Task: estimate the r²SCAN result for trigonal AgCu5Sn6 (P-3m1).
Answer: DOS near EF (about ±0.4 eV) 0.315 states/eV per atom

Q: What does GGA-PBE give for MoTe2 (P21/m) (+4.5% biaxial strain in the (001) plane)?
A: The DOS near EF (about ±0.4 eV) is 0.432 states/eV per atom.

Q: What does GGA-PBE give for Mo10Ge3Si3 (Fmm2) (-1.6% uniaxial strain along [100])?
A: The DOS near EF (about ±0.4 eV) is 0.681 states/eV per atom, the E(ε) − E(0) is 3.865 meV atom⁻¹ and the uniaxial tensile stress (negative in compression) is -5.210 GPa.

Q: What does GGA-PBEsol give for hexagonal Sn3Zr3P5N3 (P-6)?
A: The DOS near EF (about ±0.4 eV) is 0.141 states/eV per atom.

Q: What does BLYP give for Fe2CoCu (Cmcm)?
A: The DOS near EF (about ±0.4 eV) is 0.758 states/eV per atom, the spin polarization near the Fermi level is -37.93 % and the maximum local spin moment is 2.566 μ_B.

Q: What does WC give for tetragonal Fe8Co7Ni (P4/mmm)?
A: The DOS near EF (about ±0.4 eV) is 0.813 states/eV per atom, the spin polarization near the Fermi level is -59.13 % and the maximum local spin moment is 2.839 μ_B.

Q: What does GGA-PBEsol give for tetragonal Lu2CoAl8 (P4/mmm) (at 6 GPa)?
A: The DOS near EF (about ±0.4 eV) is 0.302 states/eV per atom.

Task: estimate the GGA-PBEsol result for MgMn6Sn6 (P6/mmm) (-1.5% biaxial strain in the (0001) plane).
Answer: DOS near EF (about ±0.4 eV) 0.613 states/eV per atom, spin polarization near the Fermi level -25.57 %, maximum local spin moment 2.266 μ_B, E(ε) − E(0) 7.062 meV atom⁻¹ and average of the two in-plane principal stresses (tension taken as positive) -4.397 GPa
Experimentally, unstrained MgMn6Sn6 (P6/mmm) has an ordered moment of 2.29 μB (single crystal, for Mn, 5 K, single-crystal neutron diffraction).

Q: What does GGA-PBE give for monoclinic Hf2Zr5CN6 (Cm) ((001) biaxial strain, ε = -2.4%)?
A: The DOS near EF (about ±0.4 eV) is 0.274 states/eV per atom.

Task: estimate the LDA result for orthorhombic RhIr3O8 (Cmmm) ((001) biaxial strain, ε = +2%).
Answer: DOS near EF (about ±0.4 eV) 0.488 states/eV per atom and average of the two in-plane principal stresses (tension taken as positive) 8.785 GPa

Task: estimate the GGA-PBE result for tetragonal VNbO4 (I41md) (non-spin-polarized).
Answer: DOS near EF (about ±0.4 eV) 0.655 states/eV per atom

Task: estimate the GGA-PBE result for orthorhombic Al3B3N5P (Amm2).
Answer: DOS near EF (about ±0.4 eV) 0.117 states/eV per atom

Task: estimate the r²SCAN result for cubic MnSe2 (Pa-3).
Answer: DOS near EF (about ±0.4 eV) 0.576 states/eV per atom, spin polarization near the Fermi level -12.46 % and maximum local spin moment 3.122 μ_B
In the lab, MnSe2 (cubic, Pa-3) shows an ordered moment of 5 μB (for Mn, 4.2 K).

Task: estimate the LDA result for trigonal Mo3ReS6Se2 (P3m1) (shear strain of +3% between the [1-100] and [11-20] directions).
Answer: DOS near EF (about ±0.4 eV) 0.243 states/eV per atom

Task: estimate the WC result for monoclinic Ru3AuAlB7 (Pm) ((001) biaxial strain, ε∥ = +2%, ε⊥ = 0).
Answer: DOS near EF (about ±0.4 eV) 0.297 states/eV per atom

Q: What does GGA-PBE give for orthorhombic Zr2Ni2ZnGe (Amm2) (ε_[010] = +2%, uniaxial)?
A: The DOS near EF (about ±0.4 eV) is 0.978 states/eV per atom, the spin polarization near the Fermi level is 8.57 %, the maximum local spin moment is 0.343 μ_B, the E(ε) − E(0) is 3.214 meV atom⁻¹ and the uniaxial tensile stress (negative in compression) is 3.318 GPa.

Task: estimate the GGA-PBE result for Pt2Al9 (P21/c) (+2.25% biaxial strain in the (001) plane, other dimensions held).
Answer: DOS near EF (about ±0.4 eV) 0.288 states/eV per atom

Task: estimate the GGA-PBEsol result for cubic KMnH3 (Pm-3m) (non-spin-polarized) (remark: doubtful).
Answer: DOS near EF (about ±0.4 eV) 1.219 states/eV per atom

Task: estimate the GGA-PBE result for orthorhombic MnCu2 (Pnma) (ε_[100] = +1.5%, uniaxial).
Answer: DOS near EF (about ±0.4 eV) 0.641 states/eV per atom, maximum local spin moment 3.257 μ_B, E(ε) − E(0) 1.207 meV atom⁻¹ and uniaxial tensile stress (negative in compression) 1.640 GPa

Task: estimate the GGA-PBEsol result for orthorhombic HfNb3O8 (Immm) ((010) biaxial strain, ε = +1.2%).
Answer: DOS near EF (about ±0.4 eV) 0.489 states/eV per atom

Task: estimate the GGA-PBE result for hexagonal Re2SSe3 (P-6m2) (constrained to the W2SSe3 lattice).
Answer: DOS near EF (about ±0.4 eV) 0.822 states/eV per atom and maximum local spin moment 0.000 μ_B

Q: What does r²SCAN give for rhombohedral TiTaCo8Cu2 (R3m) (remark: doubtful)?
A: The DOS near EF (about ±0.4 eV) is 0.913 states/eV per atom, the spin polarization near the Fermi level is -53.37 % and the maximum local spin moment is 1.623 μ_B.

Task: estimate the GGA-PBE result for Nb2MoRu9 (P4/mmm) (-1.5% biaxial strain in the (110) plane).
Answer: DOS near EF (about ±0.4 eV) 1.034 states/eV per atom, E(ε) − E(0) 12.40 meV atom⁻¹ and average of the two in-plane principal stresses (tension taken as positive) -9.036 GPa

Task: estimate the revPBE result for orthorhombic PdNi3GeSi (Pmma) (at 4.5 GPa).
Answer: DOS near EF (about ±0.4 eV) 0.570 states/eV per atom

Task: estimate the WC result for Ni2Ge (Pnma) (-0.75% biaxial strain in the (001) plane).
Answer: DOS near EF (about ±0.4 eV) 0.495 states/eV per atom

Task: estimate the r²SCAN result for orthorhombic IrCu3Al8 (C222).
Answer: DOS near EF (about ±0.4 eV) 0.345 states/eV per atom

Task: estimate the r²SCAN result for CoNi3Si8 (Pmmm) (+1.5% biaxial strain in the (001) plane, other dimensions held) (remark: doubtful).
Answer: DOS near EF (about ±0.4 eV) 0.179 states/eV per atom

Q: What does r²SCAN give for orthorhombic Mo3ReS8 (Pmm2) ((010) biaxial strain, ε = +1.6%)?
A: The DOS near EF (about ±0.4 eV) is 0.311 states/eV per atom.

Q: What does GGA-PBE give for NbSiC2 (P3m1)?
A: The DOS near EF (about ±0.4 eV) is 0.313 states/eV per atom.

Q: What does r²SCAN give for monoclinic HfMoS5 (Pm) (at 2.5 GPa)?
A: The DOS near EF (about ±0.4 eV) is 0.192 states/eV per atom.

Q: What does GGA-PBE give for rhombohedral MnFe2PtNi12 (R-3m)?
A: The DOS near EF (about ±0.4 eV) is 1.047 states/eV per atom, the spin polarization near the Fermi level is -42.64 % and the maximum local spin moment is 3.026 μ_B.

Q: What does LDA give for trigonal MoReS4 (P-3m1) (at 6 GPa) (remark: doubtful)?
A: The DOS near EF (about ±0.4 eV) is 0.419 states/eV per atom.